DFT results

When MgBeSnPbP4 [Aem2] is calculated with PET-OMAD-S+D3(BJ) (machine-learned potential), the mean atomic volume is 22 Å³/atom. When the yttrium niobium selenide YNbSe4 [C2/c] is calculated with PBEsol, the mean atomic volume is 24 Å³/atom. When InSiGe2C3N [Pm] (using the GaSiGe2C3N cell parameters) is calculated with TASK, the electron effective mass is 0.35 m0. We ran PBEsol on the nickel chromium selenide Ni4CrSe8 [F-43m] (remark: not the ground state) and found that its density of electronic states g(E) within roughly 0.4 eV on either side of the Fermi level is 0.651 states/eV per atom, its spin polarisation in the vicinity of the Fermi level is -4.44 % and its highest spin magnetic moment among all atomic sites is 2.138 Bohr magnetons. We ran r2SCAN+rVV10 on Ta5WCo4 intermetallic [P4/mmm] and found that its density of electronic states g(E) within roughly 0.2 eV on either side of the Fermi level is 1.030 states/eV per atom. We ran r2SCAN on YZnAl [Imm2] (on the lattice of YZnGa) and found that its calculated band gap Eg is 0.0 eV. When Sc2S2Se [R3m] is calculated with rev-vdW-DF2, the hole effective mass (harmonic mean over directions) is 0.872 m0, the G_VRH is 23.72 GPa, the E_VRH is 59.08 GPa, the elastic modulus C11 is 114.1 GPa and the elastic modulus C12 is 27.92 GPa. We ran r2SCAN+rVV10 on α-tin selenide (+3.6% shear, axes [100] and [010]) and found that its electron effective mass is 0.19 m0. We ran PET-OMAD-S+D3(BJ) (machine-learned potential) on ordered HgPb2Se0.5Te2.5 [P3m1] and found that its heat of formation is 0.0 eV per atom. When Ti2PtCuAl2 intermetallic [P-6m2] (-1.6% strain applied along the [1-100] axis) is calculated with EAM (force field), the mean atomic volume is 16 Å³/atom. We ran r2SCAN on Y6As5S [C2/m] (+1% biaxial strain in the (001) plane) and found that its d_max from Y to its first coordination shell is 2.912 angstrom and its strain component in the direction normal to (001) is -0.732 %. When the zirconium platinum tin sulfide ZrPtSn2S8 [C2/m] is calculated with TM, the calculated direct band gap is 0.940 eV. When CaScSb2 [I4/mmm] (+3.6% biaxial strain in the (001) plane) is calculated with PBEsol, the mean atomic volume is 28 Å³/atom. When ZrTeSe4 [C2/m] is calculated with rev-vdW-DF2, the heat of formation is -0.7 eV per atom. When silica [Ama2] (at 4 gigapascals) is calculated with PBEsol, the mean atomic volume is 13 Å³/atom. As measured, SiO2 (P3221) at ambient pressure has a volume of 12.54 Å³/atom (diffraction). When Zr6CuSn [Pm-3] is calculated with AM05, the density of electronic states g(E) within roughly 0.2 eV on either side of the Fermi level is 0.689 states/eV per atom.